Simulation summary

Formula & Space group & Case & Functional & Remark & Result & experimental value \\
\hline
Tl5CuO2Te & P4/mmm & - & DFT-PBEsol & - & lowest zone-center optical phonon frequency (negative if imaginary) -137.8 1/cm & - \\
GaCoF$_{6}$ (gallium cobalt fluoride) & R$\bar{3}$, #148 & - & PBEsol+U & - & magnetization M 0.50 μB/atom & - \\
Ag$_{2}$SnSe$_{3}$ (silver tin selenide) & Cmc2$_{1}$, #36 & -4.5% isotropic strain within the (001) plane & PET-OMAD-S (machine-learned potential) & - & volume 25.7 Å^3/atom & - \\
Y$_{7}$LuC$_{3}$N & R3m, #160 & - & DFT (r2SCAN) & - & unit cell dimension a 7.149 Å; cell parameter along the c axis 18.05 Å; mass per unit volume 5.285 g cm⁻³; average distance from each atom to its closest neighbor 2.446 Å; distance from carbon to the closest atom in its first coordination shell 2.417 Å; longest C–neighbour distance in the first coordination sphere 2.487 Å & - \\
FrKNaBi & P-3m1 & on the lattice of FrKNaSb & PET-MAD-S 1.6 (machine-learned potential) & - & B$_{0}$ 12 GPa & - \\
SbPbF$_{7}$ & P$\bar{1}$, #2 & at p = 4 GPa & r²SCAN+rVV10 & - & theoretical lowest direct band-gap energy E$_{dir}$ 4.427 eV & - \\
Cr$_{4}$BC & I422, #97 & +1.6% isotropic strain within the (001) plane & DFT-PBEsol & - & D(E) averaged from about 0.2 eV below to about 0.2 eV above E$_{F}$ 0.867 states/eV per atom; energy difference ΔE with respect to the unstrained lattice 8.189 meV per atom; average in-plane stress (σ$_{xx}$ + σ$_{yy}$)/2 (tensile > 0) 9.052 GPa & - \\
C$_{12}$H$_{8}$Br$_{2}$CuN$_{4}$ & P$\bar{1}$, #2 & - & r²SCAN+D3(BJ) & - & volume 11.7 Å^3/atom & volume = 12.29 Å³/atom (298 K, diffraction) \\
RbCuMnTe2 & I-4m2 & +1.2% uniaxial strain along [001] & DFT (r2SCAN) & - & magnetization M 1.00 μB/atom & - \\
Mg$_{2}$Cr$_{2}$O$_{7}$ (magnesium chromium oxide) & C2/m, #12 & magnetic configuration: parallel & DFT (r2SCAN) & doubtful: the cell isn't fully relaxed & magnetization M 0.18 μB/atom & - \\
FeIr$_{4}$ intermetallic & C2/m, #12 & - & DFT (r2SCAN) & - & magnetization M 0.00 μB/atom & - \\
AgAuS (silver gold sulfide) & Ima2, #46 & P1-ordered, unlike-pair fraction 50% & PET-OMat-S+D3(BJ) (machine-learned potential) & - & enthalpy of formation -0.01 eV atom⁻¹ & - \\
Cs$_{2}$VBr$_{4}$I$_{2}$ & I4/mmm, #139 & - & r²SCAN-L & doubtful: it includes the strain energy of another functional's geometry & enthalpy of formation -1.47 eV atom⁻¹ & - \\
ScP & P63/mmc & - & PET-OMat-S (machine-learned potential) & - & lowest zone-center optical phonon frequency (negative if imaginary) 149.6 1/cm & - \\
CeRu2Sb2 & I4/mmm & - & DFT-PBEsol & - & mass per unit volume 9.342 g cm⁻³; average distance from each atom to its closest neighbor 2.719 Å; unit cell dimension a 4.359 Å; cell parameter along the c axis 10.96 Å; average Sb-site bond length (5 nearest neighbors) 2.607 Å & - \\
Ti$_{4}$Ru$_{3}$Cu intermetallic & C2/m, #12 & - & PET-OMAD-S (machine-learned potential) & - & isotropic aggregate V$_{S}$ 3.026 km/s; θ$_{D}$^el 417.7 K & - \\